Simulation summary

At the PBEsol level, Cs2MgPbSe2S2 (C2) (remark: doubtful) shows a mean electronic relative permittivity of 5.491 and a long-wavelength refractive index (mean over directions) of 2.343.

At the HISS+SOC level, ordered Zr₀.₇₅Ti₀.₂₅Te₂ (R3̄m) shows a computed band gap of 0.00 eV.

According to GFN1-xTB (tight binding), Si₄CGe₃ (Amm2) has a lowest optical phonon at the zone centre (negative if imaginary) of -67.18 cm⁻¹.

At the HSE06 level, ordered Cd₀.₂₅Zn₀.₇₅Te₀.₅Se₀.₅ (Pmm2) shows a volume of 27.4 Å³/atom.

According to r2SCAN, KRbLaYS₄ (P2/m) has a static dielectric constant of 12.1.

According to PBEsol, Lu₂Si₂O₇ (Fd3̄m) has a computed band gap of 5.06 eV. As measured, Lu2Si2O7 (C2/m) has an optical gap of 7.15 eV (10 K, exciton peak in synchrotron VUV luminescence excitation).

At the r2SCAN+rVV10 level, Sr₃Hf₂PbO₉ (P3̄m1) shows a computed smallest direct gap of 4.111 eV.

At the PBEsol level, V2CN (P3m1) shows a volume of 8.6 Å³/atom.

According to r2SCAN+D3(BJ), CO2 (P42/mnm) (at 4 GPa) has a volume of 11.3 Å³/atom. In experiments on CO2 (Pa-3) at ambient pressure, the volume is 14.82 Å³/atom (150 K, diffraction).

At the r2SCAN+rVV10 level, Ta10VMo (C2/m) shows a computed band gap of 0.00 eV.

At the PBEsol level, SrAg₅ (P6/mmm) (+3% (112̄0) biaxial strain, out-of-plane dimension fixed) shows a computed band gap of 0.00 eV.

At the SevenNet-l3i5 (machine-learned potential) level, TiIr₇ (Fm3̄m) shows a shear modulus (Hill average) of 127.9 GPa, a Young's modulus (Hill average) of 341.5 GPa, an elastic constant C11 of 446.2 GPa, an elastic constant C12 of 294.8 GPa, an elastic constant C44 of 181.8 GPa and a Poisson's ratio (Hill average) of 0.335.